Computed values

compound; space group; system; method; remark; result; expt.
rhombohedral MgLu2CoO6; #148; -; r2SCAN+rVV10; -; maximum local spin moment 0.837 μ_B; -
monoclinic bismuth orthoniobate; #15; -1% biaxial strain parallel to (001); HSE06; -; calculated E_g (direct) 3.842 eV; BiNbO4 (P-1): optical gap = 3.36 eV (at an unstated temperature, by diffuse reflectance, on a polycrystal)
orthorhombic RbLi2Sb; #38; -; LMBJ; -; calculated E_gap 1.80 eV; -
Nb2Pt3; I4/mmm; -; LDA; -; D(E) averaged from about 0.2 eV below to about 0.2 eV above E_F 0.550 states/eV per atom; -
CuPt-ordered InAlP2; #160; -2% biaxial strain parallel to (0001); GFN1-xTB (tight binding); -; V/N 23.2 Å³ per atom; -
tetragonal BeZn2S2Se; #119; -; r2SCAN; -; V/N 18.7 Å³ per atom; -
orthorhombic Hf2ZrGa3; #65; +1.5% biaxial strain parallel to (001); r2SCAN+SOC; -; V/N 18.5 Å³ per atom; -
KTlI2; R3m; +4.5% uniaxial strain along [11-20]; WC; without LO-TO splitting; highest optical phonon frequency at Γ 111 cm^-1; -
trigonal SnZnTe2; #156; -; LDA; -; calculated E_gap 0.00 eV; -
hexagonal CsLuO2; #194; -; PBEsol; -; V/N 17.2 Å³ per atom; -
tetragonal MoNi3Zn2; #123; -; r2SCAN; -; formation energy from the elements -0.16 eV per atom; -
antiperovskite Mn3ZnN; #221; -; r2SCAN; -; lowest Γ-point phonon frequency excluding acoustic modes (imaginary reported as negative) 156.7 cm^-1; -
trigonal Pb2GeSn; #156; -; PBEsol; -; formation energy from the elements 0.26 eV per atom; -
orthorhombic Ti6Nb3NiPd2; #65; -; MACE-MPA-0 (machine-learned potential); -; "arithmetic mean of the Voigt and Reuss shear moduli 36.22 GPa; polycrystalline Young's modulus (Hill) 100.0 GPa; maximum zone-centre vibrational frequency of the computational cell 242.4 cm^-1; energy of mixing ΔE_mix (reference states: Ti2NbPd and Ti2NbNi, both in space group P4/mmm) 6.756 meV/atom; Hill-averaged Poisson ratio 0.381; polycrystalline longitudinal sound velocity 5.155 km s⁻¹"; -
wurtzite-derived Mg2PN3; -; -; PET-MAD-S 1.6+D3(BJ) (machine-learned potential); -; formation energy from the elements -1.22 eV per atom; -
rhombohedral Ti2SiN; #166; -; PBEsol; -; "D(E) averaged from about 0.2 eV below to about 0.2 eV above E_F 0.647 states/eV per atom; average band velocity magnitude at E_F 4.146 10⁵ m/s; arithmetic mean of the Voigt and Reuss shear moduli 52.57 GPa; polycrystalline Young's modulus (Hill) 144.0 GPa; single-crystal elastic constant C11 268.7 GPa; single-crystal elastic constant C12 138.9 GPa"; -
cubic Pb3SrO4; #221; -; PBEsol; -; "arithmetic mean of the Voigt and Reuss shear moduli 43.69 GPa; polycrystalline Young's modulus (Hill) 114.3 GPa; single-crystal elastic constant C11 180.8 GPa; single-crystal elastic constant C12 58.05 GPa; single-crystal elastic constant C44 34.71 GPa; Hill-averaged Poisson ratio 0.308"; -
cubic PdNiSb; #216; -; r2SCAN; -; V/N 17.1 Å³ per atom; -
orthorhombic MnAu5; #65; -; r2SCAN; -; "D(E) averaged from about 0.2 eV below to about 0.2 eV above E_F 0.319 states/eV per atom; spin polarization P close to the Fermi level -20.01 %; maximum local spin moment 4.434 μ_B"; -
tetragonal Al2PtPd; #123; in the unit cell of Mg2PtPd; optB88-vdW; -; calculated E_gap 0.00 eV; -
orthorhombic NbTiSi4; #38; -; WC; -; D(E) averaged from about 0.2 eV below to about 0.2 eV above E_F 0.440 states/eV per atom; -
Cs3Au2Br; Immm; -; LDA; -; lowest Γ-point phonon frequency excluding acoustic modes (imaginary reported as negative) 23.61 cm^-1; -
tetragonal La2O2ClI; #99; -; HSE06+BSE; -; refractive index at 589 nm including excitonic effects 2.117; -
FePt3; P4/mmm; -; PBEsol; -; formation energy from the elements -0.20 eV per atom; FePt3 (Pm-3m): formation enthalpy = -82.6 kJ/mol (give or take 0.024)